Computed values

We ran HSE06 on ScGaAl2N4 (Pm) (-1.5% biaxial strain in the (100) plane) and found that its calculated electronic band gap is 4.50 eV.
When Cu3Zn2Al (Cmmm) (on the lattice of Au3Zn2Al) is calculated with r2SCAN+D3(BJ)-ATM+SOC, the calculated electronic band gap is 0.00 eV.
When Co2CdGe2 (P-3m1) is calculated with PBEsol (remark: without LO-TO splitting), the ω_max(Γ) is 316 cm-1.
We ran RS-DDH on rhombohedral BaTiO3 (+2% (10-10) biaxial strain) and found that its calculated electronic band gap is 4.02 eV. As measured, unstrained BaTiO3 (perovskite, P4mm) has a band gap of 3.3 eV (approximate).
When Sn7C3 (Imm2) is calculated with PET-OMat-S (machine-learned potential) (remark: without LO-TO splitting), the ω_max(Γ) is 601 cm-1.
We ran BLYP on Sc2AgGa3 (Pmm2) (under 12 GPa pressure) and found that its density of electronic states g(E) within roughly 0.2 eV on either side of the Fermi level is 0.568 states/eV per atom.
When AlB4N3P2 (R3m) (-1% (0001) biaxial strain) is calculated with PET-OMAD-S (machine-learned potential), the volume per atom is 8.9 Å³/atom.
When In2PSb (I-42d) is calculated with PET-OMat-S (machine-learned potential), the elastic constant C44 is 34.12 GPa, the Hill-averaged Poisson ratio is 0.274, the Vickers hardness predicted by an empirical model is 3.704 GPa, the longitudinal sound speed in the polycrystalline material is 3.925 km/s, the transverse wave speed cT in a polycrystalline solid is 2.191 km/s and the Debye temperature derived from elastic moduli is 231.0 K.
We ran r2SCAN+D3(BJ) on LaFCl2 (P63/mmc) (remark: without LO-TO splitting) and found that its ω_max(Γ) is 339 cm-1.
We ran LDA+U on CoNiTe2O2 (P4mm) (+1.2% biaxial strain in the (001) plane) and found that its total magnetic moment per atom is 0.66 Bohr magnetons per atom.
When AuSbAs (P3m1) is calculated with r²SCAN, the volume per atom is 22.0 Å³/atom.
We ran optPBE-vdW on AgIn2PSe2 (I-4m2) (-0.5% biaxial strain in the (001) plane) and found that its energy difference ΔE with respect to the unstrained lattice is 0.239 meV/atom and its mean in-plane normal stress in the tension-positive convention is -0.263 GPa.
When In6GaP4As3 (R3m) is calculated with PET-OMat-S (machine-learned potential), the volume per atom is 27.0 Å³/atom.
When KSrTi2O6 (P4/mmm) is calculated with optB88-vdW+U, the density of electronic states g(E) within roughly 0.2 eV on either side of the Fermi level is 0.471 states/eV per atom.
When RbVCl3 (P63/mmc) is calculated with PBE0 (remark: not the ground state), the frequency of the lowest Γ-point optical mode (negative values denote imaginary frequencies) is 13.35 cm-1.
When Zr3MoW2Si3 (Amm2) is calculated with optPBE-vdW, the enthalpy of formation is -0.52 eV atom⁻¹.
We ran r²SCAN on Sc4AsSe3 (Cmmm) (remark: without LO-TO splitting) and found that its ω_max(Γ) is 261 cm-1.
When BaAuZn2 (R-3m) is calculated with PET-OMAD-S (machine-learned potential), the volume per atom is 24.0 Å³/atom.
We ran PET-OMat-S (machine-learned potential) on Na2Be2PAs (P-6m2) and found that its frequency of the lowest Γ-point optical mode (negative values denote imaginary frequencies) is 78.49 cm-1, its orientation-averaged phonon thermal conductivity at 300 K is 9.558 W m⁻¹ K⁻¹, its in-plane (⊥ c) lattice thermal conductivity at 300 K is 13.36 W m⁻¹ K⁻¹, its lattice thermal conductivity κL along c at 300 K is 1.960 W m⁻¹ K⁻¹ and its average κL at 300 K (isotopically pure) is 9.558 W m⁻¹ K⁻¹.
When Rh2Ni2Mg3In (Fmmm) is calculated with PBEsol, the density of electronic states g(E) within roughly 0.2 eV on either side of the Fermi level is 0.236 states/eV per atom.
We ran PBEsol+DMFT on Sc3RhIn2 (P4/mmm) and found that its largest long-lived d-shell local moment in the paramagnetic state is 0.066 μB, its largest instantaneous d-shell moment m_inst is 1.203 μB and its ratio of the quasiparticle effective mass to the band mass is 1.027.
When Sc2SrSnO6 (R3) is calculated with PBEsol, the static dielectric constant κ is 16.4.
When LiAgS (Pmn21) is calculated with M06, the calculated electronic band gap is 2.84 eV.
We ran Vashishta (force field) on SiO2 (P21/c) (-1.6% (001) biaxial strain) and found that its volume per atom is 13.5 Å³/atom. Experiment gives unstrained SiO2 (P3221) a volume of 13.03 Å³/atom (diffraction).